DFT results

Crystal; Space group; Case; Functional; Volume [Å³/atom]; experiment
Sn3Ge2Si3; P3m1; at 2 GPa; LDA; 24.7; -
CaLa2VO6; R-3; -; PBEsol; 13.0; -
La4AsPBr4; C2/m; -; r2SCAN+D3(BJ)-ATM; 32.2; -
CaCu2GeS2Te2; Fmm2; -; r²SCAN; 24.2; -
V8Pd; I4/mmm; -; HISS; 13.0; -
AlGaZnS4; I-4; -; HISS; 20.8; -
K2Fr2OBr2; I4/mmm; -; PET-MAD-S 1.6 (machine-learned potential); 37.6; -
CaTe; P6_3/mmc; -; HSE06; 32.8; CaTe (Fm-3m): volume = 31.93 Å³/atom (diffraction)
BaS3; Aea2; -; LDA; 25.9; BaS3 (P21212): volume = 24.16 Å³/atom (diffraction)
YNb2B6; P6/mmm; -; MACE-MPA-0 (machine-learned potential); 10.2; -
AsSBr; P21/m; -; vdW-DF3-opt1; 24.8; -
Pb3Si2Ge; Cm; -; MACE-MPA-0 (machine-learned potential); 30.8; -
YLu3O; Pm-3m; under 0.5 GPa; HSE06; 23.1; -
InZnHf2; P4/mmm; -; HSE06; 19.8; -
PbHfO3; R3m; -; rSCAN; 14.4; PbHfO3 (Pbam): volume = 13.97 Å³/atom (diffraction)
In3AsSb2; I-4m2; -; PET-MAD-S 1.6 (machine-learned potential); 32.7; -